Computed values

WMoC in P-3m1
functional: DFT (r2SCAN)
V/N: 12.5 Å³/atom

ordered Sc₀.₂₅Ga₀.₂₅Al₀.₅N in P4̄2m, no. 111, [001] axis strained uniaxially by -4.5%
functional: AM05
V/N: 11.6 Å³/atom

B₂Co in P6₃/mmc, no. 194
functional: rVV10
V/N: 7.8 Å³/atom

tetragonal CoFe
functional: DFT (r2SCAN)
V/N: 11.4 Å³/atom
measured: CoFe (Pm-3m): volume = 11.66 Å³/atom (diffraction)

zincblende MgS
functional: vdW-DF2
V/N: 24.2 Å³/atom
measured: MgS (Fm-3m): volume = 17.61 Å³/atom (diffraction)

MoNbTiZn in P4mm, no. 99, [001] axis strained uniaxially by -2%
functional: N12
V/N: 15.7 Å³/atom

RhTi₂ in I4/mmm, no. 139, (001) biaxial strain, ε = -1.2%
functional: LAK
V/N: 15.7 Å³/atom

GaMg₂PtSr in I4mm, no. 107
functional: DFT-LDA
V/N: 21.8 Å³/atom

Cl₆Cs₂IrNa in Fm3̄m, no. 225, [110] axis strained uniaxially by +1.6%
functional: r2SCAN+D3(BJ)
V/N: 26.9 Å³/atom

Ca2La4Sn2AsN in I4/mmm
functional: hybrid DFT (HSE06)
V/N: 29.9 Å³/atom

AgMg₄Sc₄Zn in Cmmm, no. 65
functional: SevenNet-l3i5 (machine-learned potential)
remark: doubtful: it relaxed to a cell whose proportions differ from the given one's by over 8%
V/N: 22.3 Å³/atom

PdTa in P4/nmm, no. 129, [100] axis strained uniaxially by +1.6%
functional: HISS
V/N: 16.3 Å³/atom

Al₂Mg₆Sr in P4/mmm, no. 123
functional: DFT (r2SCAN)
V/N: 24.3 Å³/atom

BrCs₂F₂I in I4mm, no. 107
functional: DFT (PBEsol)
V/N: 31.7 Å³/atom

CaCo₂La₂ in P2/m, no. 10
functional: OFR2
V/N: 25.9 Å³/atom

CuInGa4O8 in F-43m
functional: DFT (PBEsol)
V/N: 10.9 Å³/atom